Computed values

When a neutral selenium vacancy defect (v_Se) (site 3 of 3) in trigonal Ga₄TeSe₃ (space group P3m1, trigonal) (relative to the pure elements, supercell of 32 atoms) is calculated with r2SCAN+D3(BJ) (remark: doubtful: it includes the strain energy of another functional's geometry), the energy of formation is 3.56 eV. We ran SevenNet-0+D3(BJ) (machine-learned potential) on rhombohedral scandium zirconate (Sc₄Zr₃O₁₂) (space group R-3, rhombohedral) and found that its G_Hill is 78.14 GPa, its E_VRH is 203.4 GPa, its C11 is 313.3 GPa, its C12 is 155.7 GPa, its C13 is 128.2 GPa and its C33 is 175.7 GPa. We ran PBEsol on the (100) facet of orthorhombic HZO (HfZrO₄) (space group Pmmn, orthorhombic) (d_slab = 5.4 Å) and found that its E_vac − E_CBM is 2.17 eV. In the lab, Fe (Im-3m) shows a volume of 11.77 Å³/atom (300 K, diffraction). When bcc Fe (space group Im-3m) is calculated with PBE, the volume per atom is 11.4 Å^3/atom. When CuInSn2O6 (space group R3) is calculated with LDA (remark: doubtful: it includes the strain energy of another functional's geometry), the heat of formation is -1.66 eV atom⁻¹. We ran PBE on an orthorhombic TaGeSi(010) slab (space group Fdd2, orthorhombic) (d_slab = 4.4 Å) and found that its N(E) within ~0.2 eV of EF is 0.539 states/eV per atom. We ran GW (G0W0 from PBE) on YScTa2O8 (space group P2) and found that its calculated energy band gap is 5.91 eV. We ran PBEsol on Bi substituting for Si (site 4 of 4) in TiSiC2 (space group P3m1) (1 in 12) (remark: doubtful: it includes the strain energy of another functional's geometry) and found that its ΔE_sub is 3.55 eV. When the (11-20) surface of wurtzite CdO (space group P63mc) (7.3 Å film) is calculated with HSEsol, the E_vac − E_CBM is 5.03 eV. When the (010) surface of TaNbO5 (space group P21/m) (3.9 Å film) is calculated with MACE-MPA-0 (machine-learned potential), the specific surface energy is 0.55 J m-2. When Ag3Br2I (space group I4/mmm) is calculated with PBEsol, the electron band mass is 0.18 m_e. We ran r2SCAN on a Nb₂CSb MAX phase(11-20) slab (d_slab = 8.3 Å) and found that its nearest-neighbor distance averaged over all atoms is 2.322 Å, its slab thickness between the outermost nuclei is 7.567 Å and its minimum nearest-neighbour distance is 2.096 Å. We ran MACE-MPA-0 (machine-learned potential) on a Pt2Mo-type Ni₂V(110) slab (d_slab = 10.3 Å) and found that its specific surface energy is 2.27 J m-2. When a slab cut parallel to the (111) plane of strontium fluoride (SrF₂) (thickness ≈ 10 Å, Cl substituted for the outermost F) is calculated with HSE06, the calculated energy band gap is 6.79 eV. When a two-dimensional crystal of monoclinic Ga₅InSe₆ (space group Cm, monoclinic) (1 layer thick) is calculated with PET-OMat-S+D3(BJ) (machine-learned potential), the heat of formation is -0.48 eV atom⁻¹. When the (010) facet of monoclinic GST-225 (Ge₂Sb₂Te₅) (space group Cm, monoclinic) (d_slab = 12.0 Å) is calculated with SCAN, the E_vac − E_CBM is 4.14 eV.